CSr6 [P-1] | r²SCAN (remark: the magnetic order is undecided) | maximum local magnetic moment: 0.07 μ_B | saturation magnetization: 0.01 T | modulus of the electron spin polarization P(E_F): 37 %
CrFe6Ge2Mo3 [P3m1] | r²SCAN | maximum local magnetic moment: 2.70 μ_B | saturation magnetization: 1.20 T | modulus of the electron spin polarization P(E_F): 50 % | ferromagnetic stabilization energy relative to the lowest competing magnetic order: 11 meV per magnetic atom
NO10Rb7Si2 [R3] | r²SCAN | magnetization M: 0.00 μ_B/atom
zircon-type LuPO4 [I41/amd] | r²SCAN | density: 6.52 g/cc | signed distance to the hull of all other phases (positive above): -177 meV per atom | atomization energy per atom: 6.44 eV per atom [experiment: density = 6.5 g/cm³ (single crystal, Ce-activated)]
Cr3NaO8 [P21/c] | r2SCAN+U | magnetization M: 0.00 μ_B/atom
MnSb2Se5 [P-1] | r2SCAN+rVV10 (remark: the magnetic order is undecided) | maximum local magnetic moment: 3.23 μ_B | saturation magnetization: 0.17 T | modulus of the electron spin polarization P(E_F): 99 % | ferromagnetic stabilization energy relative to the lowest competing magnetic order: 0.0 meV per magnetic atom
Ti3VRu8Ge4 [Pm-3m] | r²SCAN | ΔH_f: -0.68 eV per atom
F12K4SiTi [P-3m1] | HSE | calculated band-gap energy: 7.03 eV
AgF4NO [P21/m] | r²SCAN | volume per atom: 14.0 Å³ per atom
Co2HfO6Zn [R3] | r2SCAN+U | volume per atom: 10.0 Å³ per atom
NaO4SrV [Cmcm] | r²SCAN | density: 3.50 g/cc | signed distance to the hull of all other phases (positive above): 28 meV per atom | atomization energy per atom: 5.51 eV per atom
CrS2 [I-42d], (112) surface | r2SCAN+rVV10 | surface energy: 0.22 J/m²
S (11-20) surface [P3121] | r2SCAN+D4 | surface energy: 0.12 J/m²
CsEu2F7 [Fd-3m] | r2SCAN+rVV10 (remark: the magnetic order is undecided) | maximum local magnetic moment: 5.92 μ_B | saturation magnetization: 0.00 T | ferromagnetic stabilization energy relative to the lowest competing magnetic order: -1 meV per magnetic atom
HfO5Zn3 [Pnma] | r²SCAN | volume per atom: 11.7 Å³ per atom
Cu3PS2Se2 [Pmn21] | r²SCAN | density: 4.92 g/cc | signed distance to the hull of all other phases (positive above): 19 meV per atom | atomization energy per atom: 3.52 eV per atom
BaH6KRu [I-4m2], double counting: following, bands: pbesol, kelvin: 600 | PBEsol+DMFT at 600 K | relative contribution of one type of magnetic ion to the states at the poorer band edge (DMFT): 81 %
AlB3C3 [Pnma] | derived from diffusion Monte Carlo on cohesion (with LDA's fixed nodes) and from the RPA on formation and cohesion (on r2SCAN's orbitals) | RPA underbinding in the cohesive energy: 0.41 eV per atom
Cl8Na2Ni3 [R-3m] | r2SCAN+U | density: 2.97 g/cc | signed distance to the hull of all other phases (positive above): 20 meV per atom
LiPSr [P63/mmc] | r²SCAN | magnetization M: 0.00 μ_B/atom
V2WO7 [P21/c] | r2SCAN+U (remark: the magnetic order is undecided) | magnetization M: 0.00 μ_B/atom
CuMoO3 [R-3c] | r2SCAN+U | ΔH_f: -1.46 eV per atom
corundum (Al2O3) | a learned potential, at 300 K with vibrations, on a structure that the potential relaxed and DFT didn't | MLIP atomic volume at 300 K with phonon contributions: 8.50 Å³ per atom [experiment: volume = 8.47 Å³/atom (diffraction)]
Mg4NiO5 [I4/m] | r2SCAN+U | calculated smallest valence-to-conduction band separation at the same k-point: 4.38 eV